[HSE06] GdRh2Si2 [I4/mmm, #139]: a-axis length = 4.038 Å, unit-cell parameter c = 9.999 Å [experiment: a = 4.042, c = 9.986 Å (ThCr2Si2-type tetragonal, powder X-ray diffraction)]
[DD-RSH-CAM with spin-orbit coupling] BiO(IO3) [Pca21], on the r2SCAN+rVV10 structure: calculated smallest direct gap = 4.28 eV
[HSE06] zinc cobaltite [Fd-3m, #227], geometry optimized at the r²SCAN+U level: calculated electronic band gap = 3.95 eV [experiment: ZnCo2O4 (Fd-3m): band gap 1.3 eV (film, x-ray photoemission and absorption with optical spectroscopy)]
[vdW-DF-cx] Na2O [Fm-3m]: a-axis length = 5.577 Å [experiment: a = 5.56 Å (cF12)]
[G₀W₀@r²SCAN] CaTa4O11 [P6322], on the r2SCAN structure: calculated smallest direct gap = 5.60 eV [experiment: band gap 4.5 eV (optical transmission)]
[revPBE+D3] antifluorite Li2Se [Fm-3m]: average volume per atom = 16.1 Å³/atom [experiment: volume 18.05 Å³/atom (diffraction)]
[r2SCAN] hexagonal close-packed zinc metal: bulk modulus K = 74 GPa [experiment: bulk modulus 70 GPa (treated as isotropic)]
[r²SCAN+rVV10] β-lithium aluminide: average volume per atom = 15.9 Å³/atom
[HSE06+D3] cubic Laves phase YIr2: formation enthalpy = -0.89 eV per atom [experiment: formation enthalpy -178.2 kJ/mol (powder, direct synthesis calorimetry at 1473 K)]
[PBEsol] GdAl2 [Fd-3m, #227]: orientation-averaged shear modulus G = 65.0 GPa, isotropic modulus of elasticity E = 154 GPa, Poisson coefficient ν in the isotropic approximation = 0.183, elastic stiffness c11 = 173 GPa, elastic stiffness c12 = 34.9 GPa, elastic stiffness c13 = 34.9 GPa [experiment: C11 161 GPa, C12 34.92 GPa (4 K, measured elastic constants)]
[r²SCAN0] hexagonal rhenium diboride: orientation-averaged shear modulus G = 311 GPa, isotropic modulus of elasticity E = 733 GPa, Poisson coefficient ν in the isotropic approximation = 0.179, elastic stiffness c11 = 720 GPa, elastic stiffness c12 = 187 GPa, elastic stiffness c13 = 126 GPa [experiment: shear modulus 276 GPa (polycrystal, 300 K, resonant ultrasound spectroscopy), Young's modulus 712 GPa (polycrystal, nanoindentation), Poisson's ratio 0.21 (hexagonal ReB2 type, 295 K, resonant ultrasound spectroscopy), C11 674 GPa (hexagonal ReB2 type, 295 K, resonant ultrasound spectroscopy), C12 192 GPa (hexagonal ReB2 type, 295 K, resonant ultrasound spectroscopy), C13 185 GPa (295 K, resonant ultrasound spectroscopy)]
[HSE06+D3] chromic sulphate [R-3, #148] (remark: D3 may have made this false): calculated electronic band gap = 4.90 eV
[BLYP] bixbyite In2O3 [Ia-3] (remark: of the electrons alone, at long wavelengths): n = 2.27, Δn = 0.000 [experiment: refractive index 2.043 (single crystal, at 800 nm)]
[PBE+D3] ilmenite iron titanium trioxide [R-3, #148]: net magnetization = 0.80 Bohr magnetons per atom
[revTPSS] rock-salt manganous oxide [Fm-3m, #225] (remark: without LO-TO splitting): highest optical phonon frequency at Γ = 288 cm⁻¹ [experiment: highest zone-centre phonon 292 cm⁻¹ (antiferromagnetic, rhombohedrally distorted rocksalt, single crystal, 5 K, far-infrared reflectivity)]
[diffusion Monte Carlo] beta-gallium monosulfide, after r2SCAN+rVV10 structural relaxation: cohesive energy (E_c) = 3.78 eV per atom
[optB88-vdW] BaCu2GeS4 [P3121, #152]: calculated smallest direct gap = 0.94 eV [experiment: band gap 2.47 eV (powder)]
[r²SCAN+D3] corundum-type dititanium trioxide: elastic stiffness c33 = 324 GPa, elastic stiffness c44 = 114 GPa, elastic stiffness c66 = 99.4 GPa
[r2SCAN] MgTa2O6 [P42/mnm]: average volume per atom = 11.4 Å³/atom [experiment: volume 11.38 Å³/atom (diffraction)]
[optB86b-vdW] cubic CsSnCl3 [Pm-3m]: average volume per atom = 34.0 Å³/atom [experiment: volume 33.35 Å³/atom (diffraction)]
[HSEsol] iron(II) pyroborate [P-1, #2]: Fe spin moment = 3.41 μ_B
[BEEF-vdW] bct indium metal: average volume per atom = 28.7 Å³/atom [experiment: volume 25.49 Å³/atom (diffraction)]
[LAK] NaCl-type lithium bromide: average volume per atom = 21.0 Å³/atom [experiment: volume 20.81 Å³/atom (diffraction)]
[vdW-DF2] BiMn2O5 [Pbam, #55]: Mn spin moment = 3.04 μ_B
[r2SCAN] cubic Laves phase HfZn2: formation enthalpy = -0.29 eV per atom
[revPBE] Eu3In2P4 [Pnnm, #58]: average volume per atom = 26.1 Å³/atom [experiment: volume 25.59 Å³/atom (90 K, diffraction)]
[vdW-DF-cx] samarium monoaluminate [Pnma, #62]: bulk modulus K = 193 GPa [experiment: bulk modulus 198 GPa (orthorhombic perovskite, Brillouin scattering)]
[revPBE] osmium tetraoxide [C2/c, #15] (remark: it relaxed far from the starting structure): formation enthalpy = -1.02 eV per atom [experiment: formation enthalpy -386 kJ/mol, or -0.8 eV/atom (298 K)]
[RPBE] dolomite (calcium magnesium dicarbonate): average volume per atom = 11.6 Å³/atom [experiment: volume 10.69 Å³/atom (diffraction)]
[G₀W₀@r²SCAN] dodecacalcium hepta-aluminate [I-4, #82], r2SCAN-optimized structure: calculated electronic band gap = 4.01 eV [experiment: Ca12Al14O33 (I-43d): band gap 6.5 eV (undoped insulator, to cage conduction band)]
[HSE06] CaCu5-type lanthanum pentanickel: a-axis length = 4.993 Å, unit-cell parameter c = 4.086 Å [experiment: a = 5.023, c = 3.983 Å (CaCu5 type)]
[B3LYP] beryllium hexaaluminate [P21/c, #14]: average volume per atom = 8.8 Å³/atom